crystal	symmetry	method	cell volume per atom [Å3/atom]	measured
trigonal Ca₄YScN₄	P3m1, No. 156	r2SCAN	18.9	-
La2W2O9	P-1	r2SCAN	13.5	volume = 13.37 Å³/atom (293 K, diffraction)
tetragonal ZnAl	I4₁md, No. 109	r2SCAN	16.3	-
orthorhombic mercury(II) metavanadate	Pbca, No. 61	r²SCAN+D4	11.6	volume = 11.81 Å³/atom (diffraction)